Computed values

Ag₂Cr₃Hf₄Si₃O₂₄ in R32
functional: r2SCAN
bulk elastic modulus: 91 GPa

AgMg2AlSe4 in I-42m
functional: r2SCAN+rVV10
bulk elastic modulus: 55 GPa

Sc₄SbTe₃ in Pm3̄m
functional: r2SCAN+rVV10
bulk elastic modulus: 71 GPa

sodium magnesium nitride Na₃MgN in P4/nmm
functional: r2SCAN
bulk elastic modulus: 18 GPa

Sn5SiO3 in P21
functional: r2SCAN
bulk elastic modulus: 34 GPa

Y₂Ag₇O₂Br₇Cl₂ in P4/nmm
functional: r2SCAN
bulk elastic modulus: 49 GPa

Al₂₀Si₄P₁₅ in Pmma
functional: r2SCAN
bulk elastic modulus: 89 GPa

tin telluride SnTe in Pnma
functional: r2SCAN
bulk elastic modulus: 19 GPa
experiment: SnTe (rock-salt, Fm-3m): bulk modulus = 42 GPa

Zr₄Nb₄Ni intermetallic in Cmcm
functional: r2SCAN
bulk elastic modulus: 127 GPa

Ga₂TeSe in R3m
functional: r2SCAN+rVV10
bulk elastic modulus: 29 GPa

Pd₂AuZn intermetallic in P4/mmm
functional: r2SCAN
bulk elastic modulus: 163 GPa

MoO3-II in P21/m
functional: r2SCAN+rVV10
bulk elastic modulus: 61 GPa

La2Ni2I in C2
functional: r2SCAN
bulk elastic modulus: 51 GPa

Tm₂BeB₃C₂ in Pmc2₁
functional: PBEsol
bulk elastic modulus: 178 GPa

BiTeCl in P63mc
functional: r2SCAN+rVV10
bulk elastic modulus: 24 GPa
experiment: bulk modulus = 29 GPa (hexagonal layered low-pressure phase, high-pressure powder XRD)

Mg₂OS in Pmmn
functional: r2SCAN
bulk elastic modulus: 100 GPa

ZrB2 in Cmmm
functional: r2SCAN
bulk elastic modulus: 245 GPa
experiment: ZrB2 (AlB2 type, P6/mmm): bulk modulus = 215 GPa

KNa2AlF6 in R3
functional: r2SCAN
bulk elastic modulus: 52 GPa

iron platinum antimonide FePtSb₆ in C2/m
functional: r2SCAN
bulk elastic modulus: 94 GPa

Cd₂Ge₂Te₃Se in R3m
functional: r2SCAN+rVV10
bulk elastic modulus: 44 GPa

potassium bismuth titanium oxide KBiTi₂O₆ in Pma2
functional: r2SCAN
bulk elastic modulus: 62 GPa

Cs4ZnBeSn2Te8 in Cc
functional: r2SCAN
bulk elastic modulus: 17 GPa

Si2OS3 in P-4n2
functional: r2SCAN+rVV10
bulk elastic modulus: 23 GPa

RbAu in Fm-3m
functional: r2SCAN
bulk elastic modulus: 12 GPa

w-BN in P6₃mc
functional: r2SCAN+rVV10
bulk elastic modulus: 394 GPa
experiment: bulk modulus = 400 GPa (wurtzite, 300 K)

rubidium bismuth oxide RbBiO₃ in Fd3̄m
functional: r2SCAN
bulk elastic modulus: 92 GPa

Ba₁₁InSb₂As₇ in Iba2
functional: r2SCAN+rVV10
bulk elastic modulus: 33 GPa

Cu6V2SeS7 in R3m
functional: r2SCAN+rVV10
bulk elastic modulus: 49 GPa

rubidium copper oxide RbCuO in R3̄c
functional: r2SCAN+U
bulk elastic modulus: 23 GPa

zirconium osmium antimonide Zr₂Os₃Sb₂ in R3m
functional: r2SCAN
bulk elastic modulus: 197 GPa

YScTi in P63/mmc
functional: r2SCAN
bulk elastic modulus: 52 GPa

yttrium carbide Y₃C₂ in P3̄m1
functional: r2SCAN+D4
bulk elastic modulus: 58 GPa